When Hg2SnSiAs4 in I-4 is calculated with r²SCAN+rVV10, the real part of the dielectric function at 633 nm is 10 and the imaginary relative permittivity (2nk) at 633 nm is 16.
When orthorhombic Sr2USe4 in Pbam is calculated with r²SCAN+rVV10, the average Sr Bader charge is 1.52 e, the average U Bader charge is 2.01 e and the average Se Bader charge is -1.26 e.
When WMnB in C2/m is calculated with DFT (r2SCAN), the EFG V_zz (W) is 10.5 ×10²¹ V/m², the W-site field-gradient asymmetry parameter is 0.27, the EFG V_zz (Mn) is -1.26 ×10²¹ V/m², the Mn-site field-gradient asymmetry parameter is 0.09, the size of the Mn NMR quadrupolar coupling C_Q is 10.0 MHz and the highest Mn NQR frequency is 3.01 MHz.
We ran DFT (r2SCAN) on orthorhombic SrAu10Sn in Pmmm and found that its mean Sr Bader volume is 18.9 Å³, its mean Au Bader volume is 20.8 Å³ and its mean Sn Bader volume is 25.0 Å³.
We ran DFT (r2SCAN) on monoclinic Mg2NiGa2 in C2/m and found that its shortest Ni–Ga distance is 2.34 angstrom, its shortest Mg–Ga distance is 2.77 angstrom and its shortest Mg–Ni distance is 2.78 angstrom.
When tetragonal NbRu2Ir in P4/mmm is calculated with DFT (r2SCAN), the average Nb Bader charge is 1.47 e, the average Ru Bader charge is -0.28 e and the average Ir Bader charge is -0.91 e.
We ran DFT (r2SCAN) on orthorhombic Na3PtH4 in Cmcm and found that its L* value is 67, its CIE a* is 0.00, its b* is 2 and its C* value in CIELAB color space is 2.
We ran DFT (r2SCAN) on orthorhombic TiZnAl in Imma and found that its ⟨μ_spin(Ti)⟩ including induced moments is 0.83 Bohr magnetons.
When LiCaAlN2 in P21/c is calculated with DFT (r2SCAN), the mean Li Bader volume is 3.0 Å³, the mean Ca Bader volume is 11.9 Å³, the mean Al Bader volume is 4.0 Å³ and the mean N Bader volume is 19.0 Å³.
We ran r²SCAN+rVV10 on monoclinic TlZnSnBr5 in C2/c and found that its hull distance is 56 meV per atom, its cohesive energy E_c is 2.75 eV atom⁻¹, its ρ is 4.84 g/cc and its heat of formation with spin-orbit effects included is -0.860 eV atom⁻¹.
Experiment gives Ba2InO3F (P4/nmm) a band gap of 4.28 eV (powder, diffuse reflectance). We ran hybrid DFT (HSE06) on tetragonal Ba2InO3F in P4/nmm and found that its theoretical direct gap E_g^dir is 4.44 eV and its theoretical fundamental gap including spin–orbit effects is 3.62 eV.
We ran DFT (r2SCAN) on orthorhombic Y3Ru2Ge3 in Cmcm and found that its enthalpy of formation is -0.8 eV atom⁻¹.